Calculated properties

Compound  Symmetry  System  measured  Method  Remark  Result
ordered MoSe1.75S0.25  -  isolated sheet  -  PET-OMat-S (machine-learned potential)  -  formation energy -0.71 eV per atom
TaNbWC3  P3m1  -  -  PET-OMat-S (machine-learned potential)  -  shear modulus (Hill average) 163.5 GPa; Young's modulus (Hill average) 420.3 GPa; elastic constant C11 534.8 GPa; elastic constant C12 204.2 GPa; elastic constant C13 245.9 GPa; elastic constant C33 475.6 GPa
InAl5P6  Cm  -3% uniaxial strain along [010]  -  PBE  doubtful  mean electron effective mass 0.35 electron masses
CsLiI2  P-3m1  -  -  PBEsol  -  mean electron effective mass 0.32 electron masses
PtPb2  P-3m1  -  -  PBE+D3(BJ)  -  elastic constant C13 47.93 GPa; elastic constant C33 82.32 GPa; elastic constant C44 23.35 GPa; Poisson's ratio (Hill average) 0.376; longitudinal speed of sound in a polycrystal 2.298 km/s; transverse speed of sound in a polycrystal 1.024 km/s
LiPbTiH6  F-43m  under biaxial strain of -2% in the (001) plane  -  PBE  -  net magnetic moment 0.06 μB per atom
ThCu4Al8  I4/mmm  -  -  PBEsol  -  bulk modulus 112 GPa
PtNiSn2  P-3m1  -  -  PET-OMat-S (machine-learned potential)  -  formation energy -0.44 eV per atom
K2BiCPO7  P21/m  -  -  HSE06@PBE  -  theoretical band gap 5.32 eV
CuSbS2  R-3m  -  CuSbS2 (phase not stated): smallest direct gap = 1.69 eV (4 K, optical absorption)  PBE  doubtful: the gap is so narrow that the bands may be crossed or inverted  theoretical smallest direct gap 0.585 eV
LaCrGe3  P63/mmc  +3% axial strain in the [11-20] direction  unstrained LaCrGe3 (P63/mmc): ordered moment = 1.22 μB (for Cr, by neutron diffraction)  PBE  -  density of states within about 0.2 eV of the Fermi level 0.392 states/eV per atom; spin polarisation near the Fermi level -36.16 %; largest spin moment on one atom 1.585 μB; energy relative to the unstrained cell 8.534 meV/atom; uniaxial stress, positive in tension 4.775 GPa
ordered Mg0.5Zn0.5O  Pmn21  -2% axial strain in the [010] direction  -  PBE  -  lowest optical phonon at the zone centre (negative if imaginary) 110.0 cm⁻¹